Calculated properties

1. rock-salt YAs in Fm-3m, No. 225: AM05 (remark: without LO-TO splitting) highest phonon wavenumber at q = 0 (without LO–TO splitting) 188 cm⁻¹
2. MgZnSeTe in Pmm2, No. 25: WC (remark: without LO-TO splitting) highest phonon wavenumber at q = 0 (without LO–TO splitting) 281 cm⁻¹
3. WO3 in Pm-3m, -0.8% uniaxial strain along [001]: SevenNet-l3i5 (machine-learned potential) (remark: without LO-TO splitting) highest phonon wavenumber at q = 0 (without LO–TO splitting) 623 cm⁻¹
4. HfSiCSn in P3m1, No. 156: PET-OMat-S (machine-learned potential) (remark: without LO-TO splitting) highest phonon wavenumber at q = 0 (without LO–TO splitting) 837 cm⁻¹
5. Ca2AlTaO6 in P4/mmm, No. 123: SevenNet-l3i5 (machine-learned potential) (remark: without LO-TO splitting) highest phonon wavenumber at q = 0 (without LO–TO splitting) 789 cm⁻¹
6. CrTaC2 in P4/mmm, No. 123: DFT (PBE) (remark: without LO-TO splitting) highest phonon wavenumber at q = 0 (without LO–TO splitting) 642 cm⁻¹
7. GeSb2O6 in P-31m: DFT-LDA (remark: without LO-TO splitting) highest phonon wavenumber at q = 0 (without LO–TO splitting) 607 cm⁻¹
8. BiSbO4 in Cmmm, No. 65, under biaxial strain of +1.6% in the (001) plane, other dimensions fixed: DFT (PBEsol) (remark: without LO-TO splitting) highest phonon wavenumber at q = 0 (without LO–TO splitting) 649 cm⁻¹ [expt.: unstrained BiSbO4 (C2/c): highest zone-centre phonon 783 cm⁻¹ (powder, Raman)]
9. WTe2, ultrathin sheet, +3% equibiaxial in-plane strain: MACE-MPA-0 (machine-learned potential) (remark: without LO-TO splitting) highest phonon wavenumber at q = 0 (without LO–TO splitting) 225 cm⁻¹
10. Hf2ZrTiO8 in C222, No. 21, +1.5% biaxial strain parallel to (001): PET-MAD-S 1.6+D3(BJ) (machine-learned potential) (remark: without LO-TO splitting) highest phonon wavenumber at q = 0 (without LO–TO splitting) 817 cm⁻¹
11. YI3, ultrathin sheet: DFT (PBE) (remark: without LO-TO splitting) highest phonon wavenumber at q = 0 (without LO–TO splitting) 199 cm⁻¹
12. GaB3P4 in P-43m, No. 215: DFT (PBEsol) (remark: without LO-TO splitting) highest phonon wavenumber at q = 0 (without LO–TO splitting) 710 cm⁻¹
13. A15 Mo3Os: DFT (PBEsol) (remark: without LO-TO splitting) highest phonon wavenumber at q = 0 (without LO–TO splitting) 289 cm⁻¹
14. TaNbW2S4Se4 in P-6m2, No. 187, under biaxial strain of +1.6% in the (0001) plane, other dimensions fixed: PBE+D3(BJ) (remark: without LO-TO splitting) highest phonon wavenumber at q = 0 (without LO–TO splitting) 387 cm⁻¹
15. RbAgCl2 in P-3m1: DFT (PBEsol) (remark: without LO-TO splitting) highest phonon wavenumber at q = 0 (without LO–TO splitting) 183 cm⁻¹
16. SnSi9 in I-4: GFN1-xTB (tight binding) (remark: without LO-TO splitting) highest phonon wavenumber at q = 0 (without LO–TO splitting) 459 cm⁻¹